First-principles data

When LiAg2Al (space group Fm-3m) is calculated with GGA-PBEsol, the V/N is 15.2 A^3/atom. In experiments on it, the volume is 15.74 Å³/atom (diffraction). When MgAg2Al (space group Fm-3m) is calculated with PET-OMat-S (machine-learned potential), the V/N is 17.3 A^3/atom. When Ga<sub>2</sub>PN (space group P-4m2) (P = 8 GPa) is calculated with GGA-PBE, the V/N is 15.0 A^3/atom. We ran rigid-ion Morse (force field) on SrAl2ZrO6 (space group Imm2) (at 6 GPa) and found that its V/N is 10.2 A^3/atom. When CsPbSnBr5 (space group Fmmm, orthorhombic) is calculated with MACE-MPA-0 (machine-learned potential), the V/N is 37.5 A^3/atom. When Bi<sub>3</sub>V<sub>3</sub>N<sub>8</sub> (space group Pm) is calculated with PET-OMat-S (machine-learned potential), the V/N is 16.3 A^3/atom. When Y<sub>2</sub>VPO<sub>8</sub> (space group I-4m2) (-3% (001) biaxial strain) is calculated with r²SCAN, the V/N is 12.1 A^3/atom. When alpha-quartz silica is calculated with WC, the V/N is 12.9 A^3/atom. When SiO2 (P3221) is measured, the volume is 13.03 Å³/atom (diffraction). We ran r²SCAN on Ba3Ti2ZrO9 (space group Cmmm) and found that its V/N is 13.5 A^3/atom. We ran GGA-PBEsol on PbZnSeTe (space group P3m1) and found that its V/N is 31.5 A^3/atom. We ran MACE-MPA-0+D3(BJ) (machine-learned potential) on Y<sub>4</sub>MgZnSe<sub>8</sub> (space group F-43m) (P = 2 GPa) and found that its V/N is 26.2 A^3/atom. We ran AM05 on tetragonal hafnia (-2.4% uniaxial deformation along [001]) and found that its V/N is 10.7 A^3/atom. In experiments on unstrained HfO2 (P21/c), the volume is 11.53 Å³/atom (diffraction). When BiSbTe<sub>3</sub> (space group R3m) is calculated with GGA-PBEsol, the V/N is 31.3 A^3/atom. We ran MEAM (force field) on gamma-titanium aluminide and found that its V/N is 16.5 A^3/atom. When Mn<sub>6</sub>SnGeC<sub>2</sub> (space group P4/mmm) (-1.5% (001) biaxial strain) is calculated with PET-OMat-S (machine-learned potential), the V/N is 11.2 A^3/atom. When tetragonal zirconium oxysulfide (space group P4/nmm) (-3% uniaxial deformation along [110]) is calculated with r²SCAN, the V/N is 13.6 A^3/atom. Experiment gives unstrained ZrOS (P213) a volume of 15.40 Å³/atom (diffraction).